Calculations on Mn2Co2Ni5 (C2/m) with DFT (LDA) yield a DOS near E_F (about ±0.4 eV) of 1.478 states/eV per atom, a degree of spin polarisation around E_F of -15.57 % and a maximum local spin moment of 2.834 μB.
With DFT (r2SCAN), we obtain for Cd1 Cu2 S3 Se1 Sn1 (No. 8) an a of 7.983 Å, a b lattice parameter of 7.987 Å and a unit cell dimension c of 6.790 Å.
With DFT (PBEsol), we obtain for Mn2 Pd3 (No. 139) (remark: not the ground state; without LO-TO splitting) a highest phonon wavenumber at q = 0 (without LO–TO splitting) of 230 cm⁻¹.
Calculations on nickel incorporated on the iron sublattice in tavorite-type FeSO4F (No. 15) (on 1 of 4 sublattice sites) with r²SCAN+rVV10 (remark: not the ground state) yield a total spin magnetic moment of the cell of 16 μB and a maximum local spin moment of 4.122 μB.
With DFT (r2SCAN), we obtain for Hf3 Mg5(110) surface (No. 123) (thickness t = 4.4 Å) an average distance from each atom to its closest neighbor of 2.996 Å, a slab thickness between the outermost nuclei of 2.159 Å and a minimum interatomic distance of 2.914 Å.
With DFT (r2SCAN), we obtain for Al3 Rh2 (No. 164) a DOS near E_F (about ±0.2 eV) of 0.551 states/eV per atom.
With rVV10, we obtain for a (111) film of Pd2Ni6N (about 8 Å thick (on the ordered crystal's own axes)) a theoretical band gap of 0.00 eV.
Calculations on zinc incorporated on the germanium sublattice (site 2 of 2) in Au1 Ge3 Sr2 (No. 69) (on 1 of 12 sublattice sites) with PET-OMat-S (machine-learned potential) yield a substitution energy of 0.21 eV.
Calculations on C6 Hf2 Ta6 V1 (No. 71) with DFT (PBEsol) yield a magnetic moment per atom of 0.03 μB/atom.
Calculations on Ni1 Zr8 (No. 139) with hybrid DFT (HSE06) yield a cell volume per atom of 21.4 A^3/atom.
With HISS, we obtain for Cd3 Mg2 Se2 Te3 (No. 44) a theoretical direct gap E_g,dir of 2.225 eV.
Calculations on arsenic incorporated on the magnesium sublattice in magnesium peroxide (MgO2) (No. 205) (on 1 of 16 sublattice sites) with DFT (r2SCAN) (remark: doubtful: the cell's symmetry or starting geometry may have kept it from a lower structure) yield a theoretical maximum gap around the Fermi energy of 2.011 eV and a theoretical HOMO-LUMO gap of 0.000 eV. In the lab, MgO2 (Pa-3) shows an optical gap of 4.41 eV (nanostructure, UV-Vis absorption).
Calculations on S substituting for P (site 1 of 2) in Al3P2Sb (P3m1) (1 in 18) with hybrid DFT (HSE06) yield a theoretical maximum gap around the Fermi energy of 0.842 eV and a theoretical HOMO-LUMO gap of 0.000 eV.
Calculations on Cl1 F2 Ge1 Rb1(010) surface (No. 11) (thickness t = 18.0 Å) with HISS (remark: doubtful: it includes the strain energy of another functional's geometry) yield a surface energy γ of 0.12 J m-2.
Calculations on a neutral interstitial lithium atom in double perovskite Cs2NaSbCl6 (No. 225) (periodic cell with 30 atoms) with AM05 yield a total spin magnetic moment of the cell of 1 μB and a maximum local spin moment of 0.707 μB.
With PBEsol+DMFT, we obtain for bismuth incorporated on the indium sublattice in Co2 In1 Mn1 N1 (No. 10) (on 1 of 6 sublattice sites) (remark: not the ground state) a largest persistent d-electron local moment in the paramagnet of 3.026 μB and a max. d-shell μ_inst of 3.293 μB.
With hybrid DFT (HSE06), we obtain for Ir5 W4 Zn1(101) surface (No. 123) (thickness t = 11.0 Å) a work function of 4.42 eV.
Calculations on the (110) surface of MnAuAg (I4mm) (11.8 Å film) with DFT (LDA) (remark: doubtful: it includes the strain energy of another functional's geometry) yield a surface energy γ of 1.67 J m-2.
Calculations on Co1 Hf1 Si3 (No. 65) with HISS yield a theoretical band gap of 0.00 eV.
Calculations on Cu substituting for Ag (4-fold site) in Ba2PdAg3Sb4 (P-4m2) (1 in 12) with DFT (r2SCAN) yield a substitution energy of 0.03 eV.
With DFT (PBEsol), we obtain for Ir2 Sn1 U2(100) surface (No. 127) (thickness t = 3.8 Å) a work function of 3.52 eV.
With OFR2, we obtain for neutral zinc on the platinum site (4-fold site) in Ba2 Pd1 Pt3 Zn4 (No. 115) (30-site supercell, all Δμ = 0 relative to the elemental phases) (remark: doubtful: it includes the strain energy of another functional's geometry) a ΔE_f of 1.16 eV.
With DFT (PBEsol), we obtain for Ba4Ru4As3P (I4mm) a formation enthalpy of -0.73 eV per atom.
With hybrid DFT (HSE06), we obtain for Al2 Pd1 Ti3(100) surface (No. 65) (thickness t = 3.8 Å) a DOS near E_F (about ±0.2 eV) of 0.846 states/eV per atom.